- Mn12Ge11SiO36 (P1, No. 1): DFT-HSE06 (remark: the magnetic order is undecided) maximum atomic magnetic moment μ_max 4.24 μ_B, magnetisation μ_0M 0.00 T, energy by which FM order is favored over the best competing order -22 meV per magnetic atom
- Nb3Ru7O20 (Cmmm, No. 65): DFT-r2SCAN maximum atomic magnetic moment μ_max 0.83 μ_B, magnetisation μ_0M 0.00 T, abs(P(E_F)) 0.00 %
- Fe5GeB2 (I4/mcm, No. 140): DFT-r2SCAN maximum atomic magnetic moment μ_max 2.63 μ_B, magnetisation μ_0M 1.65 T, abs(P(E_F)) 44 %, energy by which FM order is favored over the best competing order 23 meV per magnetic atom
- GeV2O6H2 (Pnma, No. 62): r2SCAN+U maximum atomic magnetic moment μ_max 1.51 μ_B, magnetisation μ_0M 0.00 T, energy by which FM order is favored over the best competing order -32.3 meV per magnetic atom
- TiFeBa2O6 (I4/mmm, No. 139): DFT-r2SCAN maximum atomic magnetic moment μ_max 3.00 μ_B, magnetisation μ_0M 0.00 T, energy by which FM order is favored over the best competing order -15 meV per magnetic atom
- Sc4CoNi4Si (P4/m): DFT-r2SCAN maximum atomic magnetic moment μ_max 1.34 μ_B, magnetisation μ_0M 0.06 T, abs(P(E_F)) 11 %, energy by which FM order is favored over the best competing order 9.9 meV per magnetic atom
- Hg30GdLiSe8S24 (Cm, No. 8): r2SCAN+rVV10 (remark: the magnetic order is undecided) maximum atomic magnetic moment μ_max 6.97 μ_B, magnetisation μ_0M 0.05 T, energy by which FM order is favored over the best competing order 0.0 meV per magnetic atom
- ZnAgF4 (Pc, No. 7): DFT-r2SCAN maximum atomic magnetic moment μ_max 0.51 μ_B, magnetisation μ_0M 0.00 T, energy by which FM order is favored over the best competing order -28 meV per magnetic atom
- FeZn3La8Ba4O20 (P-42m, No. 111): r2SCAN+U (remark: the magnetic order is undecided) maximum atomic magnetic moment μ_max 3.22 μ_B, magnetisation μ_0M 0.08 T, energy by which FM order is favored over the best competing order 0.0 meV per magnetic atom
- Ge7V3O20 (Cmmm, No. 65): r2SCAN+U maximum atomic magnetic moment μ_max 0.82 μ_B, magnetisation μ_0M 0.00 T, energy by which FM order is favored over the best competing order -8 meV per magnetic atom
- ZrPt (P4/nmm): DFT-r2SCAN (remark: the magnetic order is undecided) maximum atomic magnetic moment μ_max 0.20 μ_B, magnetisation μ_0M 0.15 T, abs(P(E_F)) 15 %, energy by which FM order is favored over the best competing order 1 meV per magnetic atom
- PtMg5Ca18O24 (P1, No. 1): PBE0 maximum atomic magnetic moment μ_max 1.23 μ_B, magnetisation μ_0M 0.04 T
- W8Cu8BiBa15O48 (P1, No. 1): r2SCAN+U (remark: the magnetic order is undecided) maximum atomic magnetic moment μ_max 0.69 μ_B, magnetisation μ_0M 0.08 T, abs(P(E_F)) 100 %, energy by which FM order is favored over the best competing order 0.0 meV per magnetic atom
- Ta4Ti4Sc17C21 (P-1, No. 2): DFT-r2SCAN (remark: the magnetic order is undecided) maximum atomic magnetic moment μ_max 0.06 μ_B, magnetisation μ_0M 0.06 T, abs(P(E_F)) 99 %
- Sr7Mn6O18(O2) (Amm2): DFT-r2SCAN maximum atomic magnetic moment μ_max 2.38 μ_B, magnetisation μ_0M 0.00 T, energy by which FM order is favored over the best competing order -155 meV per magnetic atom
- BaSc2IrGe (P4/nmm): DFT-r2SCAN (remark: the magnetic order is undecided) maximum atomic magnetic moment μ_max 0.11 μ_B, magnetisation μ_0M 0.05 T, abs(P(E_F)) 5 %
- Cu2CaBa2Si2 (P-3m1, No. 164): r2SCAN+rVV10 maximum atomic magnetic moment μ_max 0.06 μ_B, magnetisation μ_0M 0.05 T
- TaIn17Sb6S36 (Pm, No. 6): HSEsol (remark: the magnetic order is undecided) maximum atomic magnetic moment μ_max 0.79 μ_B, magnetisation μ_0M 0.02 T
- MnIrAl2 (I4/mmm): DFT-r2SCAN maximum atomic magnetic moment μ_max 3.34 μ_B, magnetisation μ_0M 0.00 T, abs(P(E_F)) 0.00 %, energy by which FM order is favored over the best competing order -215 meV per magnetic atom
- Sc3TaC3 (R3m): r2SCAN+rVV10 (remark: the magnetic order is undecided) maximum atomic magnetic moment μ_max 0.08 μ_B, magnetisation μ_0M 0.05 T, abs(P(E_F)) 29 %
- Mn3Hg2O8 (C2/m, No. 12): r2SCAN+U maximum atomic magnetic moment μ_max 2.68 μ_B, magnetisation μ_0M 0.00 T, energy by which FM order is favored over the best competing order -1 meV per magnetic atom
- Mg4CuO5 (Pnnm, No. 58): DFT-r2SCAN maximum atomic magnetic moment μ_max 0.59 μ_B, magnetisation μ_0M 0.00 T, energy by which FM order is favored over the best competing order -70 meV per magnetic atom
- CrYB4 (Pbam, No. 55): r2SCAN+rVV10 maximum atomic magnetic moment μ_max 1.63 μ_B, magnetisation μ_0M 0.00 T, abs(P(E_F)) 0.00 %, energy by which FM order is favored over the best competing order -219 meV per magnetic atom
- Al12Gd12O35 (Pm, No. 6): DFT-r2SCAN (remark: the magnetic order is undecided) maximum atomic magnetic moment μ_max 6.89 μ_B, magnetisation μ_0M 0.00 T, energy by which FM order is favored over the best competing order -3 meV per magnetic atom
- MnTiO4 (P-421m): r2SCAN+U maximum atomic magnetic moment μ_max 2.57 μ_B, magnetisation μ_0M 0.00 T, energy by which FM order is favored over the best competing order -8 meV per magnetic atom
- ZrLu14Te18 (P-1, No. 2): r2SCAN+rVV10 maximum atomic magnetic moment μ_max 0.53 μ_B, magnetisation μ_0M 0.00 T, abs(P(E_F)) 0.00 %, energy by which FM order is favored over the best competing order -7 meV per magnetic atom
- V2CuO6 (Pbam, No. 55): r2SCAN+U+rVV10 maximum atomic magnetic moment μ_max 0.72 μ_B, magnetisation μ_0M 0.00 T, energy by which FM order is favored over the best competing order -10 meV per magnetic atom [lab value: V2CuO6 (triclinic, P-1): ordered moment 0.7 μB (for Cu, 0 K, powder neutron diffraction with NMR extrapolation)]
- Zn23AgO24 (C2/m, No. 12): r2SCANh (remark: the magnetic order is undecided) maximum atomic magnetic moment μ_max 0.45 μ_B, magnetisation μ_0M 0.02 T
- MoTaSn16Zr6O48 (P-31m, No. 162): DFT-r2SCAN (remark: the magnetic order is undecided) maximum atomic magnetic moment μ_max 1.77 μ_B, magnetisation μ_0M 0.04 T, energy by which FM order is favored over the best competing order 0.0 meV per magnetic atom
- NiRh3 (Pm-3m): DFT-r2SCAN maximum atomic magnetic moment μ_max 1.04 μ_B, magnetisation μ_0M 0.59 T, abs(P(E_F)) 34 %, energy by which FM order is favored over the best competing order 45.8 meV per magnetic atom
- NiN2O6 (R-3, No. 148): r2SCAN+U+rVV10 (remark: the magnetic order is undecided) maximum atomic magnetic moment μ_max 1.73 μ_B, magnetisation μ_0M 0.24 T, energy by which FM order is favored over the best competing order 0.0 meV per magnetic atom
- V2FePd3 (P4/mmm): DFT-r2SCAN maximum atomic magnetic moment μ_max 2.33 μ_B, magnetisation μ_0M 0.00 T, abs(P(E_F)) 0.00 %